Computed values

When trigonal Sc₂Ge₂Te₅ [P3̄m1] (-2.25% biaxial strain in the (0001) plane) is calculated with HSE06, the theoretical band gap is 0.7 eV.
We ran LAK on trigonal NbHfSTe₃ [P3m1] (on the lattice of NbReSTe3) and found that its electronic DOS in a window of about ±0.2 eV centered on the Fermi energy is 0.658 states/eV per atom.
We ran LDA on rhombohedral Ga₂AsBr [R3m] (+1% biaxial strain in the (0001) plane, other dimensions held) (remark: without LO-TO splitting) and found that its maximum zone-center phonon frequency (no LO-TO splitting) is 278 1/cm.
When PtCuAl3 [P3m1] (+1% biaxial strain in the (0001) plane) is calculated with r²SCAN, the min. optical phonon freq. at Γ (imag. as negative) is 111.2 1/cm.
We ran PET-MAD-S 1.6+D3(BJ) (machine-learned potential) on trigonal Al₃AsSb₂ [P3m1] (+1.5% shear strain between [0001] and [1-100]) and found that its min. optical phonon freq. at Γ (imag. as negative) is 46.86 1/cm.
When tetragonal BiCoO₃ [P4mm] (at 6 GPa) is calculated with PBEsol, the lattice parameter a is 3.669 angstrom, the cell parameter along the c axis is 3.963 angstrom, the calculated density is 9.832 g/cm^3 and the mean NN distance is 1.945 angstrom.
When Na2YS2F [Cmmm] (on the lattice of Na2YSe2F) is calculated with SevenNet-0 (machine-learned potential), the bulk modulus is 40 GPa.
When monoclinic Y₂ScInN₄ [P2/m] (-0.5% biaxial strain in the (010) plane) is calculated with MACE-MPA-0+D3(BJ) (machine-learned potential), the strain energy per atom is 0.785 meV/atom and the average in-plane stress (tensile positive) is -1.933 GPa.
When monoclinic VRu₂NbO₈ [Pm] is calculated with PBEsol (remark: doubtful: the average over energy may be far from the value at the Fermi level itself, and can even change the other way), the electronic DOS in a window of about ±0.4 eV centered on the Fermi energy is 0.533 states/eV per atom.
When orthorhombic Pb₂HfTiO₆ [Pmm2] is calculated with PBE (remark: doubtful), the conduction-band effective mass is 1.18 m_0.
We ran PBEsol on CrNbC2 [P4/mmm] and found that its bulk modulus is 276 GPa.
We ran r²SCAN+D3(BJ) on rhombohedral Zr₄HfO₁₀ [R3̄m] and found that its theoretical band gap is 4.0 eV.
We ran PBE on MnSi [P213] (on the lattice of MnGe) and found that its electronic DOS in a window of about ±0.2 eV centered on the Fermi energy is 0.535 states/eV per atom, its electron spin polarization in an energy window around EF is -14.51 % and its largest single-site spin moment (m_max) is 2.138 μ_B. When unstrained MnSi (B20, P213) is measured, the ordered moment is 0.4 μB (for Mn, approximate, helical ordered state).
When BeCdSi2P4 [I-4] (at 12 GPa) is calculated with PBE (remark: doubtful), the direction-averaged optical dielectric constant is 10.66 and the directionally averaged long-wavelength refractive index is 3.265.
When hexagonal Mo₃VS₈ [P6̄m2] (-1.5% biaxial strain in the (0001) plane) is calculated with PBE+D3(BJ), the lattice parameter a is 3.099 angstrom, the cell parameter along the c axis is 24.02 angstrom, the calculated density is 4.948 g/cm^3, the mean NN distance is 2.374 angstrom, the minimum distance from V to its nearest neighbors is 2.331 angstrom and the longest V bond length in the first coordination shell is 2.331 angstrom.
We ran PBE on trigonal B₂NP [P3m1] and found that its reciprocal of the direction-averaged inverse hole effective mass is 0.335 m_0, its arithmetic mean of the Voigt and Reuss shear moduli is 188.4 GPa, its polycrystalline Young's modulus (Hill) is 436.4 GPa, its elastic stiffness constant C11 is 449.5 GPa and its elastic stiffness constant C12 is 91.42 GPa.
We ran HSE06@PBE on monoclinic CdZnCl₂Br₂ [Cm] (+3% biaxial strain in the (100) plane, other dimensions held) and found that its theoretical direct band gap is 4.258 eV.
When zinc-blende GaP [F4̄3m] is calculated with PET-OMAD-S (machine-learned potential), the atomic volume is 20 Å^3/atom. In experiments on it, the volume is 20.24 Å³/atom (diffraction).
When orthorhombic HfV₂O₆ [C222] (spins alternating (110) planes) is calculated with PBE, the electronic DOS in a window of about ±0.2 eV centered on the Fermi energy is 0.617 states/eV per atom, the largest single-site spin moment (m_max) is 0.275 μ_B and the ΔE with respect to the FM-initialized state is 114.0 meV per V atom.
When FeCoB2 [P21/m] is calculated with PBE, the formation energy per atom is -0.4 eV atom⁻¹.
We ran LDA on orthorhombic Al₆PAs₃Sb₂ [Pmm2] (+2.4% uniaxial strain along [010]) and found that its theoretical band gap is 0.6 eV.
We ran PET-OMat-S+D3(BJ) (machine-learned potential) on B3 MgO and found that its arithmetic mean of the Voigt and Reuss shear moduli is 51.81 GPa, its polycrystalline Young's modulus (Hill) is 135.8 GPa, its elastic stiffness constant C11 is 155.0 GPa, its elastic stiffness constant C12 is 102.1 GPa and its elastic stiffness constant C44 is 81.03 GPa. Measurements on MgO (Fm-3m) find a Young's modulus of 332 GPa (Kodak Irtran 5). Measurements on MgO (periclase, Fm-3m) find a shear modulus of 131 GPa (298 K, isotropic aggregate (VRH)).
When B1 TiC (at 8 GPa) is calculated with LDA, the atomic volume is 9 Å^3/atom. In the lab, TiC (Fm-3m) at ambient pressure shows a volume of 10.13 Å³/atom (diffraction).
When monoclinic Ge₂Bi₂Te₅ [Cm] is calculated with HSE03, the theoretical direct band gap is 0.440 eV.
When a sheet of GaN is calculated with PET-OMat-S (machine-learned potential) (remark: without LO-TO splitting), the maximum zone-center phonon frequency (no LO-TO splitting) is 691 1/cm.
When monoclinic Y₂TaNbO₈ [P2] is calculated with LAK, the reciprocal of the direction-averaged inverse hole effective mass is 1.853 m_0.
When perovskite CsCdF₃ is calculated with PET-MAD-S 1.6+D3(BJ) (machine-learned potential), the min. optical phonon freq. at Γ (imag. as negative) is 83.82 1/cm.
When orthorhombic perovskite BaTiO₃ is calculated with PBEsol (remark: without LO-TO splitting), the maximum zone-center phonon frequency (no LO-TO splitting) is 521 1/cm. In the lab, it shows a highest zone-centre phonon of 532 cm⁻¹ (Raman scattering).
When CsRbCl2 [P-3m1] is calculated with PBEsol (remark: without LO-TO splitting), the maximum zone-center phonon frequency (no LO-TO splitting) is 144 1/cm.
When tetragonal HfZr₃O₈ [P4̄m2] (+1.6% biaxial strain in the (001) plane) is calculated with rev-vdW-DF2 (remark: doubtful), the reciprocal of the direction-averaged inverse hole effective mass is 1.465 m_0.
When tetragonal Co₄AgCu₃ [I4/mmm] is calculated with EAM (force field) (remark: without LO-TO splitting), the maximum zone-center phonon frequency (no LO-TO splitting) is 277 1/cm.
We ran LDA on trigonal YScAlN₃ [P3m1] (remark: doubtful: the gap is so narrow that the bands may be inverted) and found that its reciprocal of the direction-averaged inverse hole effective mass is 0.421 m_0.